Mg2Sc2Ti (I4/mmm) | TPSS | DOS near E_F (about ±0.2 eV): 0.833 states/eV per atom
ZnSeO4 (I41/a) | HSE06+BSE | E_B of the lowest-lying direct exciton: 0.547 eV | lowest dipole-allowed exciton energy: 3.894 eV | strong optical absorption onset E_onset at 10 μm⁻¹: 3.805 eV | 589 nm reflectivity: 10.66 % | 589 nm refractive index: 1.970
orthorhombic Mn5Sn2Si (Cmmm) | DFT-PBEsol | net magnetic moment μ: 0.4 μ_B/atom
IrCo6Ni5 (Cmmm) | PET-OMat-S (machine-learned potential) | volume per atom: 11 A^3/atom
triclinic CuCoCl3Br (P1) | PET-OMat-S (machine-learned potential) | Hill-averaged shear modulus G_H: 4.59 GPa | modulus of elasticity (Hill average): 11.01 GPa | highest Γ-point phonon frequency of the simulation cell: 323.9 1/cm | VRH Poisson's ratio: 0.201 | speed of sound (longitudinal, polycrystalline): 2.005 km s⁻¹ | S-wave velocity of the polycrystalline material: 1.227 km s⁻¹
monoclinic ordered CuInTe1.5S0.5 (C2), [001] axis strained uniaxially by +0.8% | DFT-r2SCAN | strain energy: 0.198 meV per atom | uniaxial stress (tension positive): 0.320 GPa
trigonal LiIrS2 (P-3m1) | MACE-MPA-0+D3(BJ) (machine-learned potential) | formation energy from the elements: -0.8 eV atom⁻¹
monoclinic Ba3Sc2Bi4 (C2/m) | DFT-r2SCAN | average electron effective mass: 1.22 m_e
tetragonal KAu2PO4 (I-42m) | DFT-r2SCAN | formation energy from the elements: -1.3 eV atom⁻¹
orthorhombic TaTiMn4B2 (Amm2), [100] axis strained uniaxially by +2.4% | DFT-PBEsol | DOS near E_F (about ±0.2 eV): 0.878 states/eV per atom | spin polarization near E_F: -15.49 % | maximum local spin moment: 0.314 μ_B | strain energy: 7.479 meV per atom | uniaxial stress (tension positive): 9.495 GPa
triclinic C18H4Cl4N4S4 (P-1), pressurized to 1.5 GPa | r2SCAN+D3(BJ) | volume per atom: 12 A^3/atom [experimental value: C18H4Cl4N4S4 (P-1) at ambient pressure: volume 13.47 Å³/atom (93 K, diffraction)]
trigonal MgGeZnSe3 (P3m1) | DFT-HSE06 | volume per atom: 21 A^3/atom
trigonal SrRh2S6 (P-31m) | PET-OMAD-S (machine-learned potential) | formation energy from the elements: -0.6 eV atom⁻¹
monoclinic FrHgCu2S2 (C2/m) | DFT-PBEsol | density ρ: 6.064 g/cm3 | average distance from each atom to its closest neighbor: 2.470 angstrom | unit-cell edge length a: 9.156 angstrom | b-axis lattice constant: 5.206 angstrom | c-axis lattice parameter: 7.624 angstrom | lattice angle β of the conventional cell: 112.1 °
monoclinic CrFe3N4 (Pc) | MACE-MPA-0 (machine-learned potential) | volume per atom: 9 A^3/atom
TeAs2 (P-3m1), at 0.5 GPa | rev-vdW-DF2 | volume per atom: 25 A^3/atom
RbMg4As3 (P4/mmm), on the lattice of RbMg4Sb3 | DFT (LDA) | hole conductivity effective mass (directional harmonic mean): 0.746 m_e
InSiS3 (P-31m), +1% uniaxial strain along [1-100] | HSE06+D3 | unit-cell edge length a: 6.232 angstrom | c-axis lattice parameter: 6.702 angstrom | density ρ: 3.547 g/cm3 | average distance from each atom to its closest neighbor: 2.234 angstrom | minimum distance from Si to its nearest neighbors: 2.128 angstrom | d_max from Si to its first coordination shell: 2.244 angstrom
tetragonal La4Sc2O (I4/mmm) | MACE-MPA-0 (machine-learned potential) (remark: doubtful: the cell is unstable against strain in DFT) | elastic stiffness c11: 44.20 GPa | elastic stiffness c12: 21.69 GPa | elastic stiffness c13: 17.07 GPa | elastic stiffness c33: 58.40 GPa | elastic stiffness c44: -18.40 GPa
bismuth(III) oxyiodide, two-dimensional (2D) nanosheet, +0.75% in-plane biaxial strain | DFT-PBEsol | ionization energy: 6.3 eV
tetragonal BaFeO2H (P4/mmm), FM configuration | DFT-PBEsol | calculated electronic band gap: 0.0 eV
monoclinic Hf2TiPd2Ni2Sb4 (Pm), pressurized to 4 GPa | r2SCAN-L | DOS near E_F (about ±0.4 eV): 0.384 states/eV per atom
tetragonal MnRh2Al4 (P4/mmm) | DFT-r2SCAN | DOS near E_F (about ±0.4 eV): 0.371 states/eV per atom | Hill-averaged shear modulus G_H: 61.88 GPa | modulus of elasticity (Hill average): 161.4 GPa | elastic stiffness c11: 252.6 GPa | elastic stiffness c12: 29.23 GPa | elastic stiffness c13: 116.7 GPa
trigonal ordered Hf1.5Ti0.5CS (P-3m1), (0001) in-plane biaxial strain of +2.4% | DFT-PBEsol | strain energy: 17.89 meV per atom | direction-averaged in-plane stress σ_ip (positive for tension): 8.298 GPa
monoclinic potassium cyanide (Cc), pressurized to 0.5 GPa | mTASK | median optical transition energy: 14.13 eV
stannite CuMn2InSe4 | DFT-PBEsol | average electron effective mass: 0.26 m_e
orthorhombic cadmium hexafluorozirconate (Cmme) | DFT-r2SCAN | hole conductivity effective mass (directional harmonic mean): 2.413 m_e | median optical transition energy: 11.39 eV
tetragonal Ni6CuCo (P4/mmm) | MACE-MPA-0 (machine-learned potential) | elastic stiffness c44: 131.6 GPa | VRH Poisson's ratio: 0.296 | speed of sound (longitudinal, polycrystalline): 6.088 km s⁻¹ | S-wave velocity of the polycrystalline material: 3.275 km s⁻¹ | elastic Debye temperature θ_D: 488.9 K
Fe3Cu5 (P2/m) | DFT-PBEsol (remark: doubtful: the cells may be in different spin or electronic states, so their differences needn't come from the stated change) | formation energy from the elements: 0.2 eV atom⁻¹
trigonal ordered Hf0.8Zr0.2Se1.6Te0.4 (P3m1), pressurized to 4 GPa | r2SCAN+rVV10 | volumetric change: -8.973 %
GaBiTa2O8 (Cm) | TASK | calculated minimum direct energy gap: 3.731 eV
monoclinic WCo4Au4 (Cm), constrained to the WCo4Rh4 lattice | DFT-HSE06 | calculated electronic band gap: 0.0 eV